* hexagonal ordered Ta$_{0.2}$Nb$_{0.8}$N [P-6m2, no. 187]: r²SCAN+SOC DOS near E$_{F}$ (about ±0.4 eV) 0.111 states/eV per atom
* t-barium tetrafluorostannate, nanosheet, 2-layer: SCAN conduction band minimum below the vacuum level 2.2 eV
* trigonal HfSnS$_{4}$ [P-3m1, no. 164]: r2SCAN computed largest gap near E$_{F}$ 1.233 eV, computed occupied-unoccupied gap 1.233 eV
* (11-20) trigonal CdBeSeTe surface [P3m1, no. 156], slab thickness = 8.3 Å: PBE+D3(BJ) ionization energy 5.7 eV
* Al6As5P [P31m], (10-10) surface, 18.1 Å film: AM05 conduction band minimum below the vacuum level 3.8 eV
* Ga4TeSe3 [P2/m], sheet, 1 layer: HSE06@PBE (remark: doubtful) ionization energy 5.8 eV
* tetradymite-type Sb$_{2}$SeTe$_{2}$, +2% biaxial strain in the (0001) plane: PBE+D3(BJ) unit cell dimension a 4.272 Å, unit cell dimension c 28.66 Å; vs observed: unstrained Sb2SeTe2 (R-3m): a = 4.188, c = 29.937 Å (302 K, diffraction)
* monoclinic Sn$_{2}$PtSSe$_{5}$ [Cm, no. 8]: PBE (remark: doubtful) hole conductivity effective mass (directional harmonic mean) 0.572 m_e